First-principles data

When wurtzite boron monophosphide is calculated with RPBE, the volume is 12.1 Å³ per atom. In experiments on BP (F-43m), the volume is 11.68 Å³/atom (diffraction).
We ran DFT (PBE) on AgAlNi (space group R3m) and found that its volume is 14.6 Å³ per atom.